Calculated properties

compound & symmetry & system & theory & mean atomic volume [A^3/atom] & experimental value \\
\hline
tetragonal ZrO2 & - & -0.75% uniaxial strain parallel to [110] & PBEsol & 11.1 & unstrained ZrO2 (P42/nmc): volume = 11.13 Å³/atom (diffraction) \\
orthorhombic GeTeSe4 & Cmmm & - & PBEsol & 26.3 & - \\
δ-TiCu & - & +3.6% uniaxial strain parallel to [100] & r²SCAN & 14.0 & unstrained TiCu (P4/mmm): volume = 14.08 Å³/atom (diffraction) \\
cubic MgTe & Fm-3m & -1% uniaxial strain parallel to [111] & r2SCAN+D3(BJ)+SOC & 25.6 & unstrained MgTe (P63mc): volume = 32.42 Å³/atom (diffraction) \\
hexagonal Ti3SeS2 & P-6m2 & - & PBE & 15.6 & - \\
trigonal ordered In0.5Al0.5N & P3m1 & - & r²SCAN & 12.9 & - \\
orthorhombic Ag3Cu2NiSn2 & Pmm2 & - & r²SCAN & 16.3 & - \\
cubic NiSi2 & Fm-3m & - & r²SCAN & 13.1 & volume = 13.17 Å³/atom (diffraction) \\
monoclinic ordered SnS0.5Se0.5Te & Cm & - & rVV10 & 31.4 & - \\
tetragonal Sr2NbSnO6 & P4/mmm & - & PBE & 13.9 & - \\
wurtzite ZnO & - & +1% uniaxial strain parallel to [11-20] & PBEsol & 11.9 & unstrained ZnO (P63mc): volume = 11.90 Å³/atom (298 K, diffraction) \\
monoclinic NiCu & C2/m & - & CHGNet 0.3.0 (machine-learned potential) & 11.2 & - \\
tetragonal ordered PbS0.5Se0.5 & P4/mmm & - & r²SCAN & 28.1 & - \\
AlAg & C2/m & -1% biaxial strain in the (100) plane & PBE+D4 & 16.3 & unstrained AlAg (R-3m): volume = 17.18 Å³/atom (diffraction) \\
orthorhombic Nb2O5 & Pbam & - & PBE & 17.7 & Nb2O5 (C2/c): volume = 11.91 Å³/atom (diffraction) \\
wurtzite InSb & - & under biaxial strain of +3% in the (11-20) plane & PBE & 38.1 & unstrained InSb (F-43m): volume = 34.12 Å³/atom (diffraction) \\
PbGe & P63mc & - & r²SCAN & 31.8 & - \\
trigonal ordered ReS1.5Se0.5 & P3m1 & - & r2SCAN+rVV10 & 18.5 & - \\
hexagonal BeSe & P63/mmc & - & LDA & 14.1 & - \\
wurtzite CuCl & P63mc & under biaxial strain of -1% in the (0001) plane & GFN1-xTB (tight binding) & 20.7 & unstrained CuCl (P63mc): volume = 21.25 Å³/atom (diffraction) \\
beta-Zr & Im-3m & at 0.5 GPa & PET-OMat-S (machine-learned potential) & 22.6 & Zr (Im-3m) at ambient pressure: volume = 23.72 Å³/atom (diffraction) \\
trigonal S & P3121 & under biaxial strain of +2.25% in the (0001) plane & r2SCAN+D4 & 26.3 & unstrained S (Fddd): volume = 25.32 Å³/atom (diffraction) \\
trigonal PbGe7 & P3m1 & +1.2% uniaxial strain parallel to [1-100] & PBE & 26.3 & - \\
trigonal TiSiC2 & P3m1 & - & PET-OMat-S (machine-learned potential) & 11.9 & - \\
trigonal ordered Mg0.5Cd0.25Zn0.25O & P3m1 & under biaxial strain of +3.6% in the (11-20) plane & LDA & 13.0 & - \\
trigonal ordered W0.25Mo0.75N & P-3m1 & - & PET-OMat-S (machine-learned potential) & 10.1 & - \\
trigonal Ag5CuSn6 & P-3m1 & under biaxial strain of -1.5% in the (0001) plane & CHGNet 0.3.0 (machine-learned potential) & 22.9 & - \\
monoclinic La3YO6 & Pm & under biaxial strain of -0.5% in the (001) plane & r²SCAN & 15.6 & - \\
RuWO5 & Amm2 & -1.5% biaxial strain in the (100) plane & PBEsol & 12.4 & - \\
anhydrite (CaSO4) & - & - & PET-OMAD-S (machine-learned potential) & 12.6 & volume = 12.73 Å³/atom (diffraction) \\
hexagonal close-packed Pd & - & hcp (A3) input geometry & PBEsol & 14.7 & Pd (Fm-3m): volume = 14.71 Å³/atom (diffraction) \\
monoclinic Ge3Bi2Se3Te3 & C2/m & - & PBEsol & 27.5 & - \\